| Crystal | Symmetry | Functional | Result | experiment |
|---|---|---|---|---|
| BaAl$_{4}$O$_{7}$ | Pnma | HSE06 | calculated direct band gap 6.27 eV | - |
| Be$_{2}$Ga$_{2}$O$_{5}$ | C222$_{1}$ | r2SCAN | calculated direct band gap 4.33 eV | - |
| Cs$_{2}$CrSnCl$_{6}$ | I4/mmm | HSE06 | calculated direct band gap 2.07 eV; mass per unit volume 3.49 g/cm³ | - |
| β-beryllium oxide | - | HSE06 | calculated direct band gap 9.18 eV | BeO (P63mc): band gap = 10.4 eV |
| silver aluminum selenide (AgAlSe$_{2}$) | P$\bar{4}$m2 | HSE06 | calculated direct band gap 1.81 eV | AgAlSe2 (chalcopyrite, I-42d): band gap = 2.55 eV |
| BaH$_{2}$S$_{2}$ | R$\bar{3}$m | r2SCAN | calculated direct band gap 3.51 eV | - |
| chromia (Cr$_{2}$O$_{3}$) | Ia$\bar{3}$ | HSE06 | calculated direct band gap 3.73 eV; mass per unit volume 5.10 g/cm³ | Cr2O3 (corundum, R-3c): smallest direct gap = 3.2 eV (film, 300 K, UV-Vis-IR absorption); Cr2O3 (hexagonal, R-3c): density = 5.2 g/cm³ (listed as specific gravity) |
| LiYF4 | I41/a | HSE06 | calculated direct band gap 10.34 eV | band gap = 10.3 eV (scheelite, single crystal) |
| CsAlTe$_{2}$ | C2/c | HSE06 | calculated direct band gap 3.08 eV | - |
| GaGeSbO$_{6}$ | P4$_{2}$nm | HSE06 | calculated direct band gap 3.35 eV; mass per unit volume 6.52 g/cm³; decomposition energy (negative if stable) -2 meV/atom | - |
| CaGa$_{2}$As$_{2}$ | R$\bar{3}$m | HSE06 | calculated direct band gap 0.46 eV | - |
| Sr(OH)2 | Pnma | HSE06 | calculated direct band gap 6.09 eV | - |
| potassium hexafluorohafnate (K$_{2}$HfF$_{6}$) | P$\bar{3}$ | HSE06 | calculated direct band gap 9.60 eV | - |
| ordered In$_{0.5}$Ga$_{0.5}$S | R3m | HSE06 | calculated direct band gap 1.86 eV | - |
| InHI2 | Immm | r2SCAN | calculated direct band gap 1.97 eV | - |
| KSr3PaO6 | R-3c | r2SCAN | calculated direct band gap 3.86 eV | - |
| CsTaO3 | Pm-3m | HSE06 | calculated direct band gap 3.11 eV | - |
| potassium tetrabromoaluminate (KAlBr$_{4}$) | I4$_{1}$/a | HSE06 | calculated direct band gap 5.28 eV | - |
| AuCrS2 | R-3m | HSE06 | calculated direct band gap 2.53 eV | - |
| bismuth indate (BiInO$_{3}$) | R3c | HSE06 | calculated direct band gap 4.43 eV | - |
| SrGaH$_{5}$ | P4/nmm | HSE06 | calculated direct band gap 1.80 eV | - |
| chalcopyrite magnesium silicon nitride | I$\bar{4}$2d | HSE06 | calculated direct band gap 4.97 eV; mass per unit volume 3.17 g/cm³; decomposition energy (negative if stable) 33 meV/atom | MgSiN2 (Pna21): smallest direct gap = 6.35 eV (film, optical transmittance), density = 3140 kg/m³ (ceramic, 300 K) |
| Ge2MoSe2F4 | P-6m2 | HSE06 | calculated direct band gap 1.52 eV | - |
| sodium bismuth titanate (NaBiTi$_{2}$O$_{6}$) | Pmc2$_{1}$ | HSE06 | calculated direct band gap 3.85 eV | Bi0.5Na0.5TiO3 (rhombohedral perovskite, R3c): band gap = 3.3 eV |